First-principles data

compound; space group; lab value; theory; volume [Å³ per atom]
Si; Ia-3; volume = 18.26 Å³/atom (diffraction); DFT (PBE); 18.4
Mg2Cd; Cmcm; -; SevenNet-0 (machine-learned potential); 21.9
Na3Sn; I4/mmm; -; DFT (PBEsol); 27.4
Mg2AsI; R3m; -; DFT (PBE); 33.1
HfWN2; P-6m2; -; PET-MAD-S 1.6 (machine-learned potential); 10.9
ordered Zn0.5Cd0.5O; P-4m2; -; MACE-MPA-0 (machine-learned potential); 14.5
HfZrNb2O8; Pm; -; WC; 11.0
AlBAsSb; R3m; -; DFT (PBE); 21.6